How well do first-principles methods describe C9H6FeO8 (P-1)?

### Volume
| source | value | notes |
|---|---|---|
| rVV10 | 11.46 Å³/atom | calculated |
| r2SCAN+rVV10 | 11.24 Å³/atom | calculated |
| HSE06+D3(BJ) | 11.87 Å³/atom | calculated |
| PET-MAD-S 1.6+D3(BJ) (machine-learned potential) | 11.46 Å³/atom | calculated |
| r2SCAN+D3(BJ) | 11.46 Å³/atom | calculated |
| lab | 11.81 Å³/atom | 100 K, diffraction |